Compound; Space group; System; Functional; Calculated Eg (direct) [eV]; observed
monoclinic Al₈P₅Sb₃; Pm; -; optB86b-vdW; 0.489; -
rhombohedral barium lithium arsenide (BaLi₄As₂); R3̄m; -; r²SCAN+rVV10; 1.568; -
hexagonal Ca₃BSbO₃; P6₃/mmc; -; DFT (PBEsol); 2.400; -
Sc2SnO5; Cmc21; -; HSE06 hybrid DFT; 3.615; -
orthorhombic Cd₂Pb₃S₃Se₂; Imm2; -; GW (G₀W₀@r²SCAN); 1.489; -
zinc-blende CdTe; F-43m; +3% uniaxial strain along [001]; HSE06 hybrid DFT; 1.441; unstrained CdTe (F-43m): band gap = 1.56 eV (bulk)
Al4Se4BrClI2; P1; on the lattice of Al4Te4BrClI2; evGW0@PBEsol; 3.930; -
rhombohedral RbB₂NbO₆; R3̄; lattice fixed to that of KB₂NbO₆; r2SCAN meta-GGA; 3.022; -
LiNbO2; P63/mmc; +2% biaxial strain in the (10-10) plane; DFT (PBEsol); 1.467; -
trigonal AlSiS₃; P3̄1m; lattice fixed to that of InSiS₃; rVV10; 1.901; -
tetragonal AgBSnO₄; I4̄; -; GW (G₀W₀@PBEsol); 2.942; -
MgZn2O3; P3m1; +3% biaxial strain in the (0001) plane; CAM-B3LYP; 5.996; MgZn2O3 (alloy, P63mc): band gap = 3.99 eV (film, optical transmission)
YCuSnSe2S; Cc; -; evGW@r²SCAN; 2.264; -
monoclinic potassium lithium platinum oxide (K₂Li₂PtO₄); C2/m; -; HSE06 hybrid DFT; 3.311; -
tetragonal Ba₂CdTe₂F₂; P4̄m2; -; WC; 1.611; -
rhombohedral Ca₂CdSeO₆; R3; lattice fixed to that of Ca₂CdTeO₆; HSE06 hybrid DFT; 2.876; -
monoclinic barium cadmium lead sulfide (BaCd₂Pb₃S₆); C2/m; -; DFT-LDA; 0.927; -
rhombohedral Al₄P₂AsSb; R3m; under biaxial strain of +3% in the (0001) plane, other dimensions fixed; HSE06 hybrid DFT; 1.262; -
SrV2O6; C2/m; +2.4% biaxial strain in the (010) plane, other dimensions held; WC; 2.837; -
α-quartz SiO₂; -; -; DFT (PBEsol); 5.991; SiO2 (P42/mnm): optical gap = 8.75 eV (single crystal, 290 K, optical absorption threshold)
monoclinic mercury vanadium oxide (HgV₂O₆); C2/m; -; LDA+U; 2.788; -
orthorhombic SrO₄Cl₂; Ccce; -; N12-SX; 4.582; -
tetragonal aluminum nitride (AlN); P4₂/mnm; under biaxial strain of +2% in the (110) plane, other dimensions fixed; HSE06 hybrid DFT; 4.930; AlN (F-43m): smallest direct gap = 5.93 eV (film, spectroscopic ellipsometry)
Au4H4SeS3; Cm; -; r²SCAN-L; 1.915; -